Computed values

At the r2SCAN meta-GGA level, chalcopyrite CdSiAs2 shows a lattice parameter along the a axis of 5.918 angstrom and a lattice parameter c of 10.94 angstrom. In experiments on CdSiAs2 (I-42d), a = 5.884, c = 10.882 Å (chalcopyrite, 298 K).

At the r2SCAN meta-GGA level, Al3Zr5N in P6_3/mcm shows a lattice parameter along the a axis of 8.218 angstrom and a lattice parameter c of 5.654 angstrom.

At the DFT (PBEsol) level, InMgSr3 in C2/c shows a lattice parameter along the a axis of 5.777 angstrom, a unit-cell parameter b of 22.07 angstrom and a lattice parameter c of 5.771 angstrom.

According to HSE06 hybrid DFT, Si substituting for Sn in SrSnO3 in Imma (12.5% Si) has a lattice parameter along the a axis of 5.650 angstrom, a unit-cell parameter b of 7.952 angstrom, a lattice parameter c of 5.687 angstrom, a mean dopant-site bond length (CN = 6) of 1.855 angstrom and a per-atom volume change ΔV/V_0 of -3.197 %.

At the DFT (PBEsol) level, La substituting for Np in NpO2 in Fm-3m (1 in 8) shows a lattice parameter along the a axis of 5.353 angstrom, a mean dopant-site bond length (CN = 8) of 2.427 angstrom and a per-atom volume change ΔV/V_0 of 1.476 %.

According to r2SCAN meta-GGA, Ca2Zn4AlGe3 in P-4m2 has a lattice parameter along the a axis of 4.173 angstrom and a lattice parameter c of 10.84 angstrom.

According to r2SCAN meta-GGA, Al4Ga3AgCa2 in P-4m2 has a lattice parameter along the a axis of 4.238 angstrom and a lattice parameter c of 11.11 angstrom.

According to r2SCAN+D3(BJ), VPtSe3Te in Pm has a lattice parameter along the a axis of 5.998 angstrom, a unit-cell parameter b of 3.679 angstrom, a lattice parameter c of 6.047 angstrom, a density ρ of 7.605 g/cm³, a mean nearest-neighbour distance of 2.482 angstrom and a β angle of the conventional unit cell of 92.47 °.

According to r2SCAN meta-GGA, Ni at the Zn position (NiZn) in ZnCu2GeTe4 in I-4 (1-in-4 replacement) has a lattice parameter along the a axis of 5.983 angstrom, a lattice parameter c of 11.97 angstrom, a mean dopant-site bond length (CN = 4) of 2.479 angstrom and a per-atom volume change ΔV/V_0 of -1.554 %.

At the DFT (PBEsol) level, orthorhombic TiBaO3 shows a lattice parameter along the a axis of 3.950 angstrom, a unit-cell parameter b of 5.657 angstrom and a lattice parameter c of 5.678 angstrom. In the lab, it shows a = 3.983, b = 5.675, c = 5.695 Å (diffraction, on the paper's own axes).

According to DFT (PBEsol), Au at the Ni position (AuNi) in NiSi2 in I4/mmm (25% Au-doped, under -0.75% (001) epitaxial strain) has a lattice parameter along the a axis of 3.783 angstrom, a lattice parameter c of 5.878 angstrom, a mean dopant-site bond length (CN = 8) of 2.522 angstrom and a per-atom volume change ΔV/V_0 of 7.936 %.

According to r2SCAN meta-GGA, ordered HgSn0.5Si0.5P2 in Ama2 has a lattice parameter along the a axis of 8.191 angstrom, a unit-cell parameter b of 8.164 angstrom, a lattice parameter c of 11.19 angstrom, a density ρ of 5.966 g/cm³, a mean nearest-neighbour distance of 2.346 angstrom and an avg. distance from Hg to its 4 NNs of 2.554 angstrom.